First-principles data

SbPbPCl, sheet by GGA-PBEsol (remark: doubtful) -> density of states within about 0.2 eV of the Fermi level 0.312 states/eV per atom
MnFePt3Ni3 (space group P-4m2) by MACE-MPA-0 (machine-learned potential) -> elastic constant C44 114.5 GPa, Poisson's ratio (Hill average) 0.310, longitudinal speed of sound in a polycrystal 4.956 km/s, transverse speed of sound in a polycrystal 2.599 km/s, elastic Debye temperature 364.9 K
Mg2HgSeTe2 (space group I-4m2) by TASK -> hole mass (harmonic mean over directions) 0.421 m_e
Hf4CN3 (space group I4/mmm), 12 GPa by r²SCAN -> volume 11.3 Å³ per atom
Cs3Rb3O2Br2 (space group Fmmm), +3% biaxial strain parallel to (001) by GGA-PBE -> volume 39.6 Å³ per atom
InB2N3 (space group C2/m) by rVV10 -> volume 11.2 Å³ per atom
TiCoCu2 (space group P4mm), +1% biaxial strain parallel to (001) by GGA-PBEsol -> volume 12.3 Å³ per atom
Ge4SSe3 (space group Pm), -0.5% uniaxial strain parallel to [010] by rev-vdW-DF2 -> volume 22.9 Å³ per atom
MgAg2In (space group Fm-3m) by GGA-PBE -> density 7.611 g/cm³, mean distance to the nearest neighbour 2.930 Å, lattice constant a 6.766 Å, mean distance from the In site to its 8 nearest neighbours 2.930 Å
SrEuTi2O6 (space group Fm-3m), 12 GPa by GGA-PBEsol -> density of states at the Fermi level 0.400 states/eV per atom, spin polarisation near the Fermi level 64.21 %, largest spin moment on one atom 6.457 μB
defect chalcopyrite HgGa2Se4 (space group I-4), -1.5% uniaxial strain along [001] by GGA-PBEsol -> computed band gap 0.92 eV [observed: unstrained HgGa2Se4 (defect chalcopyrite, I-4): band gap = 1.95 eV (298 K)]
BePd (space group Pm-3m), constrained to the BeCo lattice by GGA-PBE -> density of states within about 0.2 eV of the Fermi level 0.273 states/eV per atom, mean Fermi velocity 6.684 10⁵ m/s, Drude plasma energy (mean over directions) 7.710 eV, resistivity times mean free path, ρλ (mean over directions) 8.744 10⁻¹⁶ Ω m²
SnSiSSe3, 2D sheet, +1.2% in-plane biaxial strain by r²SCAN (remark: doubtful) -> ionization potential 5.99 eV
Li2NbBiO6 (space group R-3), +1.5% biaxial strain parallel to (0001) by SCAN -> hole mass (harmonic mean over directions) 2.234 m_e
CoZnO2 (space group Cm) by MACE-MPA-0 (machine-learned potential) -> bulk modulus 126 GPa
TaGe2 (space group P6_222), +3% [0001] uniaxial strain, lateral dimensions fixed by GGA-PBEsol (remark: doubtful) -> energy relative to the unstrained cell 17.49 meV/atom
EuZn2Sb2 (space group P-3m1), 6 GPa by LDA+U -> net moment 1.40 μB per atom [observed: EuZn2Sb2 (trigonal CaAl2Si2-type, P-3m1) at ambient pressure: saturation moment per atom = 1.44 μB (single crystal, in a saturating field, 2 K, SQUID magnetometry)]
HfSi4C5 (space group I-4m2) by PET-MAD-S 1.6+D3(BJ) (machine-learned potential) (remark: doubtful: the cell is unstable against strain in DFT) -> elastic constant C44 33.43 GPa, Poisson's ratio (Hill average) 0.336, longitudinal speed of sound in a polycrystal 7.576 km/s, transverse speed of sound in a polycrystal 3.764 km/s, elastic Debye temperature 561.4 K
MnNbP2 (space group P-3m1), 1.5 GPa by GGA-PBE -> net moment 0.48 μB per atom
MgLa2WO6 (space group R-3), +2.4% biaxial strain parallel to (11-20) by MS2 -> computed band gap 0.00 eV
Fe3PdN (space group Pm-3m), +1.5% biaxial strain parallel to (001) by GGA-PBEsol -> computed band gap 0.00 eV
InGaPBi (space group Pmm2) by PET-OMat-S (machine-learned potential) -> volume 29.7 Å³ per atom
CsKTeCl6 (space group F-43m), -2% uniaxial strain parallel to [110] by GGA-PBE (remark: doubtful) -> mean electron mass 0.67 electron masses
InGaAl3Sb5 (space group Imm2) by GGA-PBEsol -> energy of formation -0.10 eV per atom
pyrite-type PtP2 (space group Pa-3) by r²SCAN -> volume 15.6 Å³ per atom [observed: volume = 15.40 Å³/atom (diffraction)]
PbSnHfRuO6 (space group F-43m) by SevenNet-0 (machine-learned potential) -> energy of formation -1.70 eV per atom
MgNb2O6 (space group Cmmm) by GGA-PBE (remark: doubtful: it includes the strain energy of another functional's geometry) -> energy of formation -2.61 eV per atom [observed: MgNb2O6 (Pbcn): formation enthalpy = -2576 kJ/mol (powder, DSC heat of reaction of MgO with Nb2O5)]
Ti2S3Se, 2D sheet by r²SCAN (remark: doubtful: it includes the strain energy of another functional's geometry) -> energy of formation -1.45 eV per atom
Cs3CoF6 (space group Fm-3m) by r2SCAN+rVV10 (remark: not the ground state) -> net moment 0.40 μB per atom
ZrSi3C2Ge2 (space group Cmm2) by PET-OMAD-S (machine-learned potential) -> energy of formation 0.13 eV per atom
IrCoNiSi6 (space group I4mm) by GGA-PBEsol -> density 6.518 g/cm³, mean distance to the nearest neighbour 2.332 Å, lattice constant a 3.826 Å, lattice constant c 16.65 Å, mean distance from the Ir site to its 8 nearest neighbours 2.445 Å
TlGaSeTe (space group R3m), +3.6% shear strain between [1-100] and [0001] by PBE+D4 (remark: doubtful: the cell may not be fully relaxed) -> energy relative to the unstrained cell 1.545 meV/atom, shear stress 0.572 GPa